Experiment gives Pb2CrF7 (P21/c) a volume of 14.65 Å³/atom (293 K, diffraction). When lead chromium fluoride (Pb2CrF7) [P21/c] is calculated with r2SCAN+U, the volume is 14 Å3/atom. When Ba3PbCl8 [I4/mmm] is calculated with r2SCAN meta-GGA, the volume is 32 Å3/atom.